DFT results

Within isotropic Eliashberg theory in r²SCAN, Ti₆O (space group #163) is found to have a superconducting temperature by isotropic Eliashberg theory of 0.9 K. Mg₃InB₄ (space group #187) (spin-orbit: if heavy) was studied in isotropic Eliashberg theory in r²SCAN, where its superconducting temperature by isotropic Eliashberg theory equals 0.3 K. Within isotropic Eliashberg theory in r²SCAN, PbTb₅Te₅ (space group #12) is found to have a superconducting temperature by isotropic Eliashberg theory of 0.0 K. Within Eliashberg theory (on r²SCAN's linear response, with PBEsol's spin-orbit correction), W₃B₄ (space group #71) (spin-orbit: if heavy) is found to have a superconducting temperature by isotropic Eliashberg theory of 11.4 K, a superconducting temperature by anisotropic Eliashberg theory in r2SCAN, with any correction for spin-orbit coupling of 11.9 K, an electron-phonon coupling λ of 1.01, a logarithmic mean energy of the phonons that couple in r2SCAN, with any correction for spin-orbit coupling of 17.3 meV, a Sommerfeld coefficient γ in r2SCAN, with any correction for spin-orbit coupling of 11.37 mJ/(mol K²) and a London penetration depth without defects of 43 nm. Within isotropic Eliashberg theory in PBEsol, Sc₃O₂S₂ (space group #166) is found to have a superconducting temperature by isotropic Eliashberg theory of 20.7 K. NiGe₂ (space group #225) (spin-orbit: if heavy) was studied in isotropic Eliashberg theory in r²SCAN, where its superconducting temperature by isotropic Eliashberg theory equals 0.2 K. Y₄Se₃S (space group #166) was studied in isotropic Eliashberg theory in r²SCAN, where its superconducting temperature by isotropic Eliashberg theory equals 1.5 K. Within isotropic Eliashberg theory in PBEsol, NbAl₅ (space group #190) is found to have a superconducting temperature by isotropic Eliashberg theory of 6.5 K. Within Eliashberg theory (on r²SCAN's linear response, with PBEsol's spin-orbit correction), InSn₃ (space group #115) (spin-orbit: if heavy) is found to have a superconducting temperature by isotropic Eliashberg theory of 0.5 K, a superconducting temperature by anisotropic Eliashberg theory in r2SCAN, with any correction for spin-orbit coupling of 0.5 K, an electron-phonon coupling λ of 0.53, a logarithmic mean energy of the phonons that couple in r2SCAN, with any correction for spin-orbit coupling of 5.9 meV, a Sommerfeld coefficient γ in r2SCAN, with any correction for spin-orbit coupling of 5.21 mJ/(mol K²) and a London penetration depth without defects in r2SCAN, with any correction for spin-orbit coupling of 66 nm. TmMgGa (space group #189) was studied in isotropic Eliashberg theory in r²SCAN, where its superconducting temperature by isotropic Eliashberg theory equals 0.0 K. full-Heusler YPd₂Sn was studied in isotropic Eliashberg theory in r²SCAN, where its superconducting temperature by isotropic Eliashberg theory equals 6.3 K. Experimentally, it has a superconducting temperature of 4.92 K (D0_3 (BiF3 type)). CrB-type TaB was studied in isotropic Eliashberg theory in r²SCAN, where its superconducting temperature by isotropic Eliashberg theory equals 0.0 K. In the lab, it shows a superconducting temperature of 4 K. Within isotropic Eliashberg theory in r²SCAN, Ti₇N₆ (space group #148) is found to have a superconducting temperature by isotropic Eliashberg theory of 0.7 K. Within isotropic Eliashberg theory in r²SCAN, LiMgB4 (space group P6/mmm) (spin-orbit: if heavy) is found to have a superconducting temperature by isotropic Eliashberg theory of 19.3 K. TiAl₉ (space group #65) (spin-orbit: if heavy) was studied in isotropic Eliashberg theory in r²SCAN, where its superconducting temperature by isotropic Eliashberg theory equals 0.1 K. Within isotropic Eliashberg theory in PBEsol, rock-salt ScS (space group Fm-3m) is found to have a superconducting temperature by isotropic Eliashberg theory of 6.0 K. Experiment gives it a superconducting temperature of 4.8 K (by specific heat, on a polycrystal).